compound & space group & system & functional & remark & result & measured \\
\hline
Zr$_4$Ni$_4$Si$_3$Ge & Pm & - & r²SCAN+rVV10 & - & density of electronic states g(E) within roughly 0.4 eV on either side of the Fermi level 0.424 states/eV per atom & - \\
HfZr$_2$Pt$_4$Ge$_4$ & Immm & at 2 GPa & HSE06 & doubtful: the average over energy may be far from the value at the Fermi level itself, and can even change the other way & density of electronic states g(E) within roughly 0.4 eV on either side of the Fermi level 0.218 states/eV per atom & - \\
SrLa$_2$Pd$_9$ & R$\bar{3}$m & at 12 GPa & r²SCAN & - & density of electronic states g(E) within roughly 0.4 eV on either side of the Fermi level 0.479 states/eV per atom & - \\
TiPt3Se6Te2 & P3m1 & - & rev-vdW-DF2 & - & density of electronic states g(E) within roughly 0.4 eV on either side of the Fermi level 0.447 states/eV per atom; spin polarisation of the electronic states near the Fermi level 6.61 %; largest local magnetic moment (spin contribution) 0.132 Bohr magnetons & - \\
Ti6AlGa2N3 & C2/m & C2/m order with 33% unlike pairs & PBEsol & - & density of electronic states g(E) within roughly 0.4 eV on either side of the Fermi level 0.461 states/eV per atom; E$_{rel}$ (reference: C2/m ordering, 67% unlike pairs) -1.056 meV/atom & - \\
MnCoPd$_2$Ni$_8$ & P$\bar{1}$ & +1.6% biaxial strain in the (001) plane & r²SCAN & doubtful: the run may have ended in a false, metastable or unconverged electronic or spin state & density of electronic states g(E) within roughly 0.4 eV on either side of the Fermi level 0.916 states/eV per atom; spin polarisation of the electronic states near the Fermi level -67.41 %; strain energy 7.573 meV/atom; direction-averaged in-plane stress σ$_{ip}$ (positive for tension) 5.321 GPa & - \\
ScAu4As2 & P42/mnm & on the lattice of ScCu4As2 & r²SCAN & - & density of electronic states g(E) within roughly 0.4 eV on either side of the Fermi level 0.274 states/eV per atom & - \\
Nb$_5$TaC$_3$N$_3$ & P3m1 & - & PBEsol & - & density of electronic states g(E) within roughly 0.4 eV on either side of the Fermi level 0.500 states/eV per atom & - \\
UNi$_2$B$_2$C & I4/mmm & +0.75% uniaxial strain along [110] & BEEF-vdW & - & density of electronic states g(E) within roughly 0.4 eV on either side of the Fermi level 0.950 states/eV per atom; largest local magnetic moment (spin contribution) 1.525 Bohr magnetons & - \\
Nb$_4$Ag$_3$Au$_5$ & I4mm & - & r²SCAN & - & density of electronic states g(E) within roughly 0.4 eV on either side of the Fermi level 0.452 states/eV per atom & - \\
Co3Ni2AgSb6 & R-3 & - & r²SCAN+rVV10 & - & density of electronic states g(E) within roughly 0.4 eV on either side of the Fermi level 0.584 states/eV per atom & - \\
Pd5P & Cmme & - & LAK & - & density of electronic states g(E) within roughly 0.4 eV on either side of the Fermi level 0.779 states/eV per atom & - \\
RhNiCu2Al4 & Immm & - & PBEsol & - & density of electronic states g(E) within roughly 0.4 eV on either side of the Fermi level 0.302 states/eV per atom; Hill-averaged shear modulus G$_H$ 70.64 GPa; VRH-averaged elastic modulus E 184.9 GPa; largest normal-mode wavenumber at the simulation cell's Brillouin-zone center 379.0 1/cm; energy relative to the Amm2 ordering 3.556 meV/atom; ν$_{VRH}$ 0.309 & - \\
AgFe2SbTe4 & Fmm2 & - & r²SCAN & not the ground state & density of electronic states g(E) within roughly 0.4 eV on either side of the Fermi level 0.566 states/eV per atom; spin polarisation of the electronic states near the Fermi level -39.99 %; largest local magnetic moment (spin contribution) 3.304 Bohr magnetons & - \\
Fe$_3$In$_2$B$_2$ & Cmmm & spins alternating (100) planes & r²SCAN & - & density of electronic states g(E) within roughly 0.4 eV on either side of the Fermi level 0.533 states/eV per atom; largest local magnetic moment (spin contribution) 2.590 Bohr magnetons & - \\
HfTa$_3$Nb$_4$ & P4/mmm & - & r²SCAN & - & density of electronic states g(E) within roughly 0.4 eV on either side of the Fermi level 1.423 states/eV per atom & - \\
Ti4CdAu & Pmmn & - & HSE06 & doubtful: it relaxed to a cell whose proportions differ from the given one's by over 8% & density of electronic states g(E) within roughly 0.4 eV on either side of the Fermi level 0.579 states/eV per atom & - \\
β-tin Si & I41/amd & - & OFR2 & - & density of electronic states g(E) within roughly 0.4 eV on either side of the Fermi level 0.352 states/eV per atom; energy per atom referenced to the P6/mmm structure -6.24 meV/atom & - \\
Hf$_2$ZrNbS$_8$ & P3m1 & at 8 GPa & optPBE-vdW & - & density of electronic states g(E) within roughly 0.4 eV on either side of the Fermi level 0.242 states/eV per atom & - \\
Zr6CN4O & C2 & +1.5% biaxial strain in the (001) plane & PBEsol & - & density of electronic states g(E) within roughly 0.4 eV on either side of the Fermi level 0.311 states/eV per atom; strain energy 7.398 meV/atom; direction-averaged in-plane stress σ$_{ip}$ (positive for tension) 6.433 GPa & - \\
La$_4$Zn$_4$Al$_3$In & Pm & -0.75% uniaxial strain along [100] & HISS & - & density of electronic states g(E) within roughly 0.4 eV on either side of the Fermi level 0.413 states/eV per atom; strain energy 0.391 meV/atom; uniaxial tensile stress (negative in compression) -0.739 GPa & - \\
VMo$_3$SSe$_7$ & Pm & - & rev-vdW-DF2 & - & density of electronic states g(E) within roughly 0.4 eV on either side of the Fermi level 0.333 states/eV per atom & - \\
V$_2$Ru$_4$ZnSi & P4/nmm & +3% biaxial strain in the (100) plane & r²SCAN & - & density of electronic states g(E) within roughly 0.4 eV on either side of the Fermi level 0.305 states/eV per atom; direction-averaged in-plane stress σ$_{ip}$ (positive for tension) 11.70 GPa & - \\
Ni$_2$Mo$_3$O$_8$ & P6$_3$mc & +2% uniaxial strain along [0001] & SOGGA & doubtful: a label or description may not fit the structure that was computed & density of electronic states g(E) within roughly 0.4 eV on either side of the Fermi level 0.405 states/eV per atom; spin polarisation of the electronic states near the Fermi level -47.64 %; largest local magnetic moment (spin contribution) 1.483 Bohr magnetons & unstrained Ni2Mo3O8 (hexagonal, polar honeycomb M2Mo3O8 type, P63mc): ordered moment 1.47 μB (single crystal, for Ni, 2 K, single-crystal neutron diffraction) \\
Ti12FeCo3 & C2/m & -3% biaxial strain in the (001) plane & mBEEF & - & density of electronic states g(E) within roughly 0.4 eV on either side of the Fermi level 1.117 states/eV per atom & - \\
Ta$_2$VRu$_3$ & P6$_3$/mmc & on the lattice of Ta2VFe3 & r²SCAN & - & density of electronic states g(E) within roughly 0.4 eV on either side of the Fermi level 0.972 states/eV per atom & - \\
Sn7Ge5Pb2 & Cm & - & r²SCAN & - & density of electronic states g(E) within roughly 0.4 eV on either side of the Fermi level 0.100 states/eV per atom & - \\
LaMn$_2$GeSi & I4mm & spins ferromagnetic & WC & - & density of electronic states g(E) within roughly 0.4 eV on either side of the Fermi level 0.697 states/eV per atom; spin polarisation of the electronic states near the Fermi level -21.91 %; largest local magnetic moment (spin contribution) 1.846 Bohr magnetons & - \\
MoAsP & Pca21 & +2% biaxial strain in the (001) plane & MS0 & - & density of electronic states g(E) within roughly 0.4 eV on either side of the Fermi level 0.236 states/eV per atom & - \\
Fe$_3$Ru$_2$Pt$_4$Ni$_3$ & P2/m & - & HSE06 & not the ground state & density of electronic states g(E) within roughly 0.4 eV on either side of the Fermi level 0.341 states/eV per atom; spin polarisation of the electronic states near the Fermi level -32.37 %; largest local magnetic moment (spin contribution) 3.567 Bohr magnetons & - \\
Fe3Pt12Al & P4/mmm & +2.25% biaxial strain in the (001) plane, other dimensions held & HISS & - & density of electronic states g(E) within roughly 0.4 eV on either side of the Fermi level 0.301 states/eV per atom; spin polarisation of the electronic states near the Fermi level -20.07 %; largest local magnetic moment (spin contribution) 4.043 Bohr magnetons & - \\
SnPt$_2$SeS$_2$ & C2/m & - & vdW-DF2 & - & density of electronic states g(E) within roughly 0.4 eV on either side of the Fermi level 0.202 states/eV per atom & - \\